We ran PBEsol on ordered Sr<sub>0.5</sub>Ca<sub>0.5</sub>TiO<sub>3</sub> [P4/mmm, tetragonal] and found that its calculated smallest direct gap is 2.096 eV.
When hafnium(IV) oxide [Pbcn, orthorhombic] (under 6 GPa) is calculated with B3LYP, the calculated smallest direct gap is 6.897 eV. In the lab, HfO2 (monoclinic, P21/c) at ambient pressure shows a smallest direct gap of 5.61 eV (powder, 300 K, diffuse reflectance).
When Sc2H3Br3 [R32] is calculated with SevenNet-0+D3(BJ) (machine-learned potential), the lowest optical phonon at the zone centre (negative if imaginary) is 86.87 cm⁻¹.
When In<sub>2</sub>AlAs<sub>2</sub>Sb [P3m1, trigonal] (under 1 GPa) is calculated with PET-MAD-S 1.6 (machine-learned potential), the volume is 28.0 Å³/atom.